Computed values

crystal & symmetry & case & functional & remark & result & experiment \\
\hline
TiWRuAl2 & I4mm & - & PBEsol & - & lowest optical-branch frequency at the BZ center (negative for an imaginary mode) 138.7 1/cm & - \\
InAlPSb & R3m & +2% biaxial strain in the (0001) plane, other dimensions held & HSE06 & - & theoretical E$_{g}$ (direct) 0.501 eV & - \\
W$_{3}$VSe$_{8}$ & P3m1, no. 156 & - & r2SCAN & doubtful: it includes the strain energy of another functional's geometry & formation energy from the elements -0.65 eV per atom & - \\
FeSi (iron monosilicide) & P6$_{3}$/mmc, no. 194 & B4-type starting model & MACE-MPA-0 (machine-learned potential) & - & volume 14.9 Å³/atom & - \\
Ni & Fm-3m & - & PBE & - & elastic stiffness coefficient c$_{12}$ 165.1 GPa; elastic stiffness coefficient c$_{44}$ 133.9 GPa; maximum atom-resolved spin moment 0.669 μ_B & C12 = 150 GPa (10 MHz pulse-echo), C44 = 124.2 GPa (single crystal, 298 K), ordered moment = 0.62 μB (for Ni, neutron scattering) \\
Sc$_{3}$InN$_{4}$ & R$\bar{3}$m, no. 166 & - & PBE & - & lattice parameter a 3.240 Å; c 31.45 Å; ρ 5.328 g/cm3; avg. NN distance r$_{NN}$ 2.270 Å; shortest N nearest-neighbour distance 2.249 Å; longest N–X distance (X = first-shell neighbor) 2.331 Å & - \\
Cd2STe & P3m1 & +3% biaxial strain in the (0001) plane & Stillinger-Weber (force field) & - & ΔE vs. the undeformed cell 15.35 meV/atom; average in-plane normal stress (+ tensile, − compressive) 2.779 GPa & - \\
Ag$_{2}$TeO$_{3}$ (silver tellurite) & C2/m, no. 12 & - & r2SCAN+D4 & - & average electron effective mass 0.94 m_0 & - \\
Mg$_{2}$CdZnSe$_{4}$ & Pm, no. 6 & -2% [100] uniaxial strain & PBE0@PBE & - & theoretical E$_{g}$ 3.21 eV & - \\
Mo$_{4}$S$_{7}$Se & P3m1, no. 156 & - & PBE+D3(BJ) & - & volume 17.5 Å³/atom & - \\
Hg$_{3}$Zn$_{5}$Se$_{8}$ & Pm, no. 6 & - & PBE & - & shortest Se nearest-neighbour distance 2.469 Å; longest Se–X distance (X = first-shell neighbor) 2.693 Å & - \\
1T-palladium ditelluride & - & - & SCAN & - & electronic density of states near the Fermi level (within about 0.2 eV) 0.445 states/eV per atom; average Fermi velocity 7.424 10⁵ m/s & - \\